Simulation summary

| compound | symmetry | functional | result | experiment |
|---|---|---|---|---|
| Br6Cu2Mo | C2/m | r²SCAN+U+rVV10 | net spin moment 0.11 μB/atom | - |
| CuMg14NiO16 | P4/mmm | r²SCAN+U | dE_g/dP -6.5 meV/GPa; theoretical volume deformation potential of the band gap aV 1.10 eV; logarithmic volume derivative of the magnetic moment 0.07; bulk modulus −V(∂P/∂V) 170 GPa | - |
| Cl3SU | Imma | r²SCAN+rVV10 | average electron effective mass 30.00 m_e | - |
| AlNb4Ta5 | C2/m | DFT-r2SCAN | ⟨V_Bader⟩(Ta) 18.8 Å³; ⟨V_Bader⟩(Nb) 17.2 Å³; ⟨V_Bader⟩(Al) 14.9 Å³ | - |
| Nb3Br8 | P-3m1 | DFT-HSE06 | theoretical E_gap 1.15 eV | Nb3Br8 (layer-dimerized low-temperature phase, R-3m): optical gap 0.37 eV (single crystal, FTIR transmission spectroscopy) |
| Pd2CuGa | P4/mmm | DFT-r2SCAN | resistivity–mean free path product along the worst axis 24.6 ×10⁻¹⁶ Ω m² | - |
| ordered W0.5Mo0.5Te2 | Cmm2 | r²SCAN+rVV10 | atomic volume 26.3 Å3/atom | - |
| Au5NbZr6 | Cmmm | DFT-r2SCAN | atomic volume 19.9 Å3/atom | - |
| IrLa4S2Te | P2/m | r²SCAN+rVV10 | average interband contribution to Im(ε) in the 800–2500 nm range 12 | - |
| ClCuF10 | P2_1/c | r²SCAN+rVV10 | electron effective mass mn* (density of states) 2.8 m_e; effective DOS Nc (T = 300 K) 1.2e+20 per cm³; CB1–CB2 separation 0.15 eV; effective hole mass 34 m_e; hole DOS effective mass 17 m_e; hole effective density of states (Nv) at 300 K 1.7e+21 per cm³ | - |
| Ag2Hf(PO4)2 | P-3 | DFT-r2SCAN | incompressibility 73 GPa | - |
| BCaNiRh2 | P4/mmm | DFT-r2SCAN | Re εr at 633 nm wavelength 0.14; ε2 at 633 nm 28 | - |
| SrIr2In5 | Immm | DFT-r2SCAN | volume-specific absorption cross-section σ_abs/V of a small sphere in H₂O (400–700 nm) 21 μm²/μm³; volume-specific absorption cross-section σ_abs/V of a small sphere in H₂O (700–1350 nm) 6.1 μm²/μm³ | - |
| Co8NiS8 | Fm-3m | DFT-r2SCAN | CIELAB lightness L* 83; CIELAB red-green coordinate a* -6; CIELAB yellow-blue coordinate b* 0.00; C*ab 6 | - |
| RbMgInAs2 | C2/m | r²SCAN+rVV10 | average electron effective mass 0.17 m_e | - |
| In3S8Sc3Ti | R-3m | DFT-r2SCAN | density of states at the Fermi level 0.024 per eV per atom | - |